DFT results

Lu2CrTaO7 in Imma
functional: r²SCAN+U
calculated smallest direct gap: 1.96 eV
calculated energy gap including spin-orbit interaction: 1.91 eV

HfMn in Pm-3m
functional: r²SCAN
volume: 17.8 A^3/atom

SiC in P63, #173
functional: HSE06
net magnetization: 0.00 μB per atom

La2TeBr2 in R-3m, #166
functional: r²SCAN+rVV10
formation energy per atom: -1.95 eV/atom

MgCuZn in Imma, spin-orbit: if heavy
functional: phonons alone in r²SCAN, at 300 K
intrinsic (phonon-limited) resistivity ρ at 300 K: 5.17 μΩ cm
conduction-electron mean free path at 300 K calculated with r2SCAN plus any correction for spin-orbit interaction: 26.1 nm

Na5Ca2N in R-3m, #166
functional: r²SCAN+rVV10
shear modulus G: 7 GPa
E: 19 GPa

ZnMoO4 in I-4, #82
functional: r²SCAN
r2SCAN-calculated ε_inf: 2.39

(Se6)(Te3Se3) in R3, #146
functional: r²SCAN+rVV10
shear modulus G: 10 GPa
E: 25 GPa

MgIn3ON3 in Pmc21
functional: Meep, on r²SCAN+rVV10 with the gap of HSE06
ER of the wire-grid polarizer (WGP) at 193 nm: 47.3 dB
wire-grid polarizer transmittance at 193 nm: 28 %

Pb2SnGeTe4 in R3m
functional: HSE06
calculated smallest direct gap: 1.03 eV
crystallographic density Dx: 7.15 g/cm3
energy above the convex hull of competing phases: 32 meV/atom

tetragonal SnO
functional: HSE06+D3
volume: 16.4 A^3/atom
experiment: volume 17.48 Å³/atom (diffraction)

CsFeO2 in I-42d, temperature: 300
functional: self-consistent phonons (a learned potential corrected by r²SCAN+U, on DFT's structure as the potential relaxed it when warm)
lowest static phonon frequency in the supercell at 300 K (SCPH, potential corrected to r2SCAN+U): -25 cm⁻¹
static frequency of the softest cell-doubling phonon at 300 K (SCPH, r2SCAN+U-corrected potential): -24 cm⁻¹
lowest zone-center optical mode's static frequency at 300 K from SCPH with an MLIP corrected to r2SCAN+U: 27 cm⁻¹
static ω(Γ) of the lowest optical branch, if polar (SCPH, T = 300 K, ML potential corrected to r2SCAN+U): 27 cm⁻¹
anharmonicity measure σ at 300 K from SCPH with an r2SCAN+U-corrected potential: 0.31
σ (anharmonicity, no ZPM, 300 K, SCPH, r²SCAN+U-corrected potential): 0.33